Simulation summary

* monoclinic InSc6BiN8 (space group C2/m): SevenNet-0 (machine-learned potential) average volume per atom 12.2 Å^3/atom
* tetragonal niobium monophosphide (NbP) (space group I41md): revPBE average volume per atom 16.1 Å^3/atom
* orthorhombic CrWGe2Si2 (space group Amm2): DFT-LDA average volume per atom 13.2 Å^3/atom
* monoclinic Al3BAs4 (space group Cm): GGA-PBE average volume per atom 21.0 Å^3/atom
* CsCl-type GaRu: PET-OMAD-S (machine-learned potential) average volume per atom 13.3 Å^3/atom [observed: volume = 13.64 Å³/atom (diffraction)]
* hexagonal molybdenum mononitride (MoN) (space group P63/mmc): PET-OMat-S (machine-learned potential) average volume per atom 10.1 Å^3/atom [observed: MoN (P63mc): volume = 10.01 Å³/atom (diffraction)]
* cubic BiAlSn2O6 (space group Fm-3m), pressure: 6 GPa: GGA-PBEsol average volume per atom 12.1 Å^3/atom
* hexagonal Hg2Sr2CTe (space group P-6), pressure: 0.5 GPa: PBE+D4 average volume per atom 26.4 Å^3/atom
* PbLaNi2S6 (space group Fm-3m): r²SCAN average volume per atom 18.9 Å^3/atom
* orthorhombic ordered Sn0.25Ge0.75O2 (space group Pmmm), -3% isotropic strain within the (001) plane: PET-MAD-S 1.6 (machine-learned potential) average volume per atom 9.5 Å^3/atom
* trigonal Ga2S2Se (space group P-3m1), pressure: 4 GPa: PBE+D3(BJ) average volume per atom 20.9 Å^3/atom
* spinel dilithium molybdate: GGA-PBE average volume per atom 11.1 Å^3/atom [observed: Li2MoO4 (R-3): volume = 13.49 Å³/atom (150 K, diffraction)]
* trigonal Co3NiSiPb (space group P3m1), -1% uniaxial deformation along [0001]: MACE-MPA-0 (machine-learned potential) average volume per atom 13.3 Å^3/atom
* hexagonal niobium diboride (NbB2) (space group P63/mmc), pressure: 8 GPa: PET-MAD-S 1.6 (machine-learned potential) average volume per atom 9.5 Å^3/atom
* monoclinic TaHfC2 (space group Cm): MACE-MPA-0 (machine-learned potential) average volume per atom 11.8 Å^3/atom
* orthorhombic NiPd5Ge3 (space group Amm2): GGA-PBEsol average volume per atom 14.2 Å^3/atom
* CdHgS2 (space group Cm), -0.5% uniaxial strain along [100]: r²SCAN average volume per atom 25.8 Å^3/atom
* rhombohedral antimony(III) selenide: PET-OMAD-S+D3(BJ) (machine-learned potential) average volume per atom 24.8 Å^3/atom [observed: Sb2Se3 (Pnma): volume = 26.92 Å³/atom (diffraction)]
* Co6HfZr2Si6 (space group C2/m), +0.8% biaxial strain in the (001) plane: r²SCAN average volume per atom 13.3 Å^3/atom
* In4SbAs3 (space group P-43m): r2SCAN+D3(BJ) average volume per atom 29.7 Å^3/atom
* Mg2CdZn3O6 (space group P3m1), -1.2% biaxial strain in the (11-20) plane: PET-OMat-S (machine-learned potential) average volume per atom 10.4 Å^3/atom
* InBNP (space group P3m1): r²SCAN average volume per atom 13.9 Å^3/atom
* rhombohedral ordered AlP0.5As0.5 (space group R3m), -1.5% uniaxial deformation along [11-20]: PBE+D4 average volume per atom 21.3 Å^3/atom
* tetragonal GaAuBa2O4 (space group P4/mmm): SevenNet-0 (machine-learned potential) average volume per atom 17.1 Å^3/atom